{"formula": "Fe4Pt(110) surface", "sg": "No. 87", "case": "t_film = 9.2 Å", "xc": "HSE06", "theoretical VBM–CBM gap [eV]": 0.0}
{"formula": "AuBi2As", "case": "(11-20)-oriented film, thickness: approx. 10 Å, indexing: ordered cell, substitution: Cu for outermost Au", "xc": "HSE06", "theoretical VBM–CBM gap [eV]": 0.0}
{"formula": "SnGe2Si4C3", "sg": "Cm", "xc": "HSE06", "theoretical VBM–CBM gap [eV]": 0.0}
{"formula": "IrIn3", "sg": "No. 62", "xc": "vdW-DF3-opt1", "theoretical VBM–CBM gap [eV]": 0.0, "observed": "IrIn3 (P42/mnm): band gap 0 eV (metallic, no gap)"}
{"formula": "Zr2PdNi2", "case": "(100) film, about 10 Å thick (on the ordered crystal's own axes), with Au for the outermost Ni", "xc": "BEEF-vdW", "theoretical VBM–CBM gap [eV]": 0.0}
{"formula": "Pt8AgAu", "sg": "No. 10", "xc": "HSE06", "theoretical VBM–CBM gap [eV]": 0.0}
{"formula": "Pd3Cu2", "sg": "No. 12", "xc": "HISS", "theoretical VBM–CBM gap [eV]": 0.0}
{"formula": "VWMoGe6", "sg": "Fmm2", "xc": "MS0", "theoretical VBM–CBM gap [eV]": 0.0}
{"formula": "Hf6MnAsP", "sg": "No. 174", "xc": "HSE06", "theoretical VBM–CBM gap [eV]": 0.0}
{"formula": "VCr(010) surface", "sg": "No. 65", "case": "t_film = 4.1 Å", "xc": "LDA", "theoretical VBM–CBM gap [eV]": 0.0}
{"formula": "KAuC2(110) surface", "sg": "No. 123", "case": "t_film = 12.0 Å", "xc": "HSE12", "theoretical VBM–CBM gap [eV]": 3.2}
{"formula": "Zn12Sb5As3O24", "sg": "No. 1", "xc": "HSE06", "theoretical VBM–CBM gap [eV]": 4.5}
{"formula": "Au6Ag5In(001) surface", "sg": "No. 71", "case": "t_film = 18.2 Å", "xc": "HSEsol", "theoretical VBM–CBM gap [eV]": 0.0}
{"formula": "Cs2MoOF5", "case": "(100)-oriented film, approx. thickness: 10 Å, orientation: {110} (parent cubic basis), substitution: Cl for outermost F", "xc": "HSE12", "theoretical VBM–CBM gap [eV]": 3.5}
{"formula": "Ru3Ir(100) surface", "sg": "No. 59", "case": "t_film = 4.3 Å", "xc": "LDA", "theoretical VBM–CBM gap [eV]": 0.0}
{"formula": "V7Si", "sg": "I4/mmm", "case": "(100) surface, 10.5 Å film", "xc": "r2SCAN", "theoretical VBM–CBM gap [eV]": 0.0}
{"formula": "Tl4InBr5(100) surface", "sg": "No. 87", "case": "t_film = 15.5 Å", "xc": "HSE12s+SOC", "theoretical VBM–CBM gap [eV]": 2.4}
{"formula": "Hg2InSe", "sg": "No. 12", "xc": "N12", "theoretical VBM–CBM gap [eV]": 0.0}
{"formula": "MgPd3Cu2(10-10) surface", "sg": "No. 164", "case": "t_film = 3.7 Å", "xc": "PBEsol", "theoretical VBM–CBM gap [eV]": 0.0}
{"formula": "La2Rh2Zn", "case": "(001) film, about 12 Å thick (on the ordered crystal's own axes), with Pt for the outermost Rh", "xc": "HSE06", "theoretical VBM–CBM gap [eV]": 0.0}
{"formula": "Pd8AuSn2(110) surface", "sg": "No. 12", "case": "t_film = 7.8 Å", "xc": "HSE06", "theoretical VBM–CBM gap [eV]": 0.0}
{"formula": "BaAu2SnSe2S2", "sg": "No. 5", "xc": "DD-RSH-CAM", "theoretical VBM–CBM gap [eV]": 2.2}
{"formula": "AuSn4Sb", "sg": "C2/c", "case": "(001) surface, 8.8 Å film", "xc": "HISS", "theoretical VBM–CBM gap [eV]": 0.0}
{"formula": "ScPtGaAl(010) surface", "sg": "No. 36", "case": "t_film = 9.7 Å", "xc": "optB88-vdW", "theoretical VBM–CBM gap [eV]": 0.0}